Computed values

| Formula | Symmetry | Case | Theory | Remark | Calculated energy band gap [eV] | measured |
|---|---|---|---|---|---|---|
| C6H4Br2O2Te | Pc | - | HSE06+D3 | - | 3.20 | - |
| magnesium mercury zinc sulfide (MgHg$_2$Zn$_3$S$_6$) | Pmm2, #25 | at 2 GPa | evGW0@r2SCAN | - | 2.26 | - |
| intermetallic NbMoPtAl$_5$ | Pmm2, #25 | - | hybrid DFT (HSE06) | - | 0.00 | - |
| ZnSiP2 | Pna21 | +0.75% uniaxial strain along [100] | DFT (r2SCAN) | - | 1.80 | unstrained ZnSiP2 (chalcopyrite, I-42d): band gap = 2.1 eV |
| LiGaSe$_2$ (lithium gallium selenide) | I$\bar{4}$2d, #122 | on the lattice of LiAlSe2 | HSE12 | - | 3.55 | unstrained LiGaSe2 (I-42d): band gap = 3.3 eV (powder, diffuse reflectance) |
| L21 UNi$_2$In | - | +1.2% biaxial strain in the (001) plane | hybrid DFT (HSE06) | - | 0.00 | unstrained UNi2In (MnCu2Al type, Fm-3m): band gap = 0 eV (a metal, no gap) |
| ordered Hf$_{0.25}$Zr$_{0.75}$S$_2$ | C2/m, #12 | +5.4% shear strain between [010] and [100] | HSE06@PBE | - | 1.82 | - |
| Ba$_4$Au$_2$SbP | P2/m, #10 | - | PBE0-1/3 | - | 1.59 | - |
| YBiC$_3$N$_6$ | Cm, #8 | - | DD-PBE0 | - | 3.01 | - |
| ZnSe (zinc selenide) | I4/m, #87 | - | DD-RSH-CAM | - | 3.00 | ZnSe (F-43m): band gap = 2.7 eV (p-type) |
| barium lanthanum niobium oxide (Ba$_2$LaNbO$_6$) | C2/m, #12 | -1.5% uniaxial strain along [010] | B1WC | - | 4.52 | - |
| rhodium cobalt selenide (Rh$_2$CoSe$_6$) | C2/m, #12 | - | hybrid DFT (HSE06) | - | 0.00 | - |
| tungsten ruthenium cobalt silicide (WRu$_3$CoSi$_5$) | P4mm, #99 | +2.4% biaxial strain in the (001) plane | r2SCAN+rVV10 | - | 0.00 | - |
| BiAs$_2$Te$_3$ | P$\bar{3}$m1, #164 | +1.2% shear strain between [1-100] and [0001] | rev-vdW-DF2 | - | 0.00 | - |
| vanadium tin telluride (VSn$_4$Te$_{10}$) | P$\bar{3}$m1, #164 | -1% uniaxial strain along [11-20] | HISS | - | 0.00 | - |
| hexagonal tungsten disilicide | - | +1.6% uniaxial strain along [1-100], other dimensions held | mBJ | doubtful: the gap is so narrow that the bands may be crossed or inverted | 0.07 | WSi2 (hexagonal, P6222): band gap = 0.4 eV (film, from temperature dependence of resistivity, resistivity versus temperature) |